First-principles data

Calculations on tetragonal Ti₂WSi₂ (P4/mbm) with r²SCAN yield a bulk modulus K of 192 GPa.

Calculations on Y4In4O11 (P1) with r²SCAN yield a bulk modulus K of 139 GPa.

Calculations on rhombohedral Mg₂BiN (R-3m) with r²SCAN yield a bulk modulus K of 76 GPa.

Calculations on cubic Pb₂Y₂O₇ (Fd-3m) with r²SCAN yield a bulk modulus K of 158 GPa.

Calculations on monoclinic NbAsO₅ (C2/c) with r2SCAN+rVV10 yield a bulk modulus K of 252 GPa.

With PBEsol, we obtain for tetragonal YPd₂Si₂ (I4/mmm) a bulk modulus K of 145 GPa.

Calculations on orthorhombic PtAlO₄ (Cmmm) with r²SCAN yield a bulk modulus K of 238 GPa.

With r2SCAN+U, we obtain for trigonal BaCo₂(AsO₄)₂ (P-3) a bulk modulus K of 73 GPa.

Calculations on monoclinic LaIrO₄ (P2₁/c) with r²SCAN yield a bulk modulus K of 139 GPa.

Calculations on MgSn3 (Pm-3m) with PBEsol yield a bulk modulus K of 52 GPa.

With r²SCAN, we obtain for tetragonal Cu₃SbTe₄ (I-42m) a bulk modulus K of 54 GPa.

With r²SCAN, we obtain for monoclinic Pd₃Zn₁₀ (Cm) a bulk modulus K of 122 GPa.

Calculations on cubic Ti₃Ga₃C (Fd-3m) with r²SCAN yield a bulk modulus K of 145 GPa.

With r2SCAN+rVV10, we obtain for rhombohedral CdZnSeS (R3m) a bulk modulus K of 65 GPa.

With PBEsol, we obtain for YCo2B2C (I4/mmm) a bulk modulus K of 215 GPa.

Calculations on tetragonal EuIr₂Si₂ (I4/mmm) with r²SCAN yield a bulk modulus K of 144 GPa.

With PBEsol, we obtain for orthorhombic Hf₄PdCu (Cmmm) a bulk modulus K of 140 GPa.

With r2SCAN+U, we obtain for kagome-staircase Mn₃V₂O₈ a bulk modulus K of 113 GPa. In experiments on it, the bulk modulus is 116 GPa (high-pressure XRD to 12 GPa).

Calculations on rhombohedral Pd₃S₂ (R32) with r²SCAN yield a bulk modulus K of 113 GPa.

Calculations on tetragonal Zr₃Ge₂ (P4/mbm) with r²SCAN yield a bulk modulus K of 131 GPa.

Calculations on monoclinic CaGa₂O₄ with r²SCAN yield a bulk modulus K of 84 GPa.

Calculations on orthorhombic Cs₂IrOCl₅ (Cmcm) with r²SCAN yield a bulk modulus K of 15 GPa.

Calculations on cubic Cu₆MnTaS₈ (F-43m) with r²SCAN yield a bulk modulus K of 43 GPa.

Calculations on ZrTi3N4 (R-3m) with r²SCAN yield a bulk modulus K of 282 GPa.

With PBEsol, we obtain for Ba2Bi3 (Immm) a bulk modulus K of 36 GPa.

Calculations on trigonal BaAs₂O₆ (P-31m) with r²SCAN yield a bulk modulus K of 120 GPa.

Calculations on tetragonal Al₂BiSb (I-42d) with r2SCAN+rVV10 yield a bulk modulus K of 52 GPa.

Calculations on orthorhombic MoGe₂ (Pnma) with r2SCAN+rVV10 yield a bulk modulus K of 177 GPa.

With r2SCAN+U, we obtain for triclinic Bi₄MnFe₃O₁₂ (P1) a bulk modulus K of 106 GPa.

Calculations on monoclinic FeAsS (P2₁/c) with r2SCAN+rVV10 yield a bulk modulus K of 157 GPa. In the lab, it shows a bulk modulus of 123 GPa (powder, synchrotron X-ray diffraction in a diamond anvil cell to 28.2 GPa).

With r2SCAN+rVV10, we obtain for Mg4TeSe2S (P63/mmc) a bulk modulus K of 66 GPa.

With r²SCAN, we obtain for cubic Sc₆Al₂N (Fm-3m) a bulk modulus K of 83 GPa.